Simulation summary

Q: What does DFT (PBEsol) give for neutral antisite Cd on the Zn sublattice (Cd_Zn) in ordered Cd0.5Zn0.5Se0.5Te0.5 in R3m, no. 160 (28-atom cell)?
A: The mean outward shift of the defect site's first shell of neighbours is 0.144 Å and the largest shift of a host atom is 0.146 Å.

As measured, TaB2 (phase not stated) has a band gap of 0 eV (metallic, no gap).
Q: What does DFT (PBE) give for TaB2 (tantalum diboride) in Cmmm, no. 65?
A: The calculated band gap is 0.0 eV.

Q: What does PET-OMAD-S (machine-learned potential) give for the (100) surface plane of Ga2AlP2Sb in I-4m2, no. 119 (8.1 Å film)?
A: The surface energy is 0.7 J/m².

Task: estimate the PBE+D3(BJ) result for a 2D slab of ordered W0.25Mo0.75S0.25Se1.75 in Cm, no. 8 (2 layers).
Answer: cleavage energy 0.6 J/m²

Task: estimate the PBE+D3(BJ) result for a 2D slab of 4H-cadmium iodide (2 layers).
Answer: hole mass (harmonic mean over directions) 0.642 m_e

Task: estimate the rev-vdW-DF2 result for the (001) surface plane of NaMgAs in P4/nmm, no. 129 (14.2 Å film) (remark: doubtful: it includes the strain energy of another functional's geometry).
Answer: surface energy 0.4 J/m²

Q: What does DFT-LDA give for the (010) surface plane of B33 ZrNi in Cmcm, no. 63 (4.9 Å film)?
A: The work function is 3.7 eV.

Task: estimate the HSE06@PBE result for La4O2Se3S in Pmc2_1, no. 26.
Answer: calculated band gap 2.8 eV

Task: estimate the r2SCAN meta-GGA result for ZnF2 (zinc fluoride) in P6_222, no. 180.
Answer: hole mass (harmonic mean over directions) 2.037 m_e

As measured, La (Fm-3m) has a band gap of 0 eV (a metal, no gap).
Q: What does DFT-LDA give for hcp La in P63/mmc?
A: The calculated band gap is 0.0 eV.

Experimentally, FeCO3 (R-3c) has an ordered moment of 5 μB (calcite type, for Fe, neutron diffraction).
Task: estimate the r2SCAN meta-GGA result for siderite (FeCO3) in R-3c.
Answer: density of states within about 0.4 eV of the Fermi level 0.517 states/eV per atom, spin polarisation near the Fermi level -100 % and largest spin moment on one atom 3.677 μB

Task: estimate the MACE-MPA-0 (machine-learned potential) result for Ga2CO in P3m1.
Answer: bulk modulus 116 GPa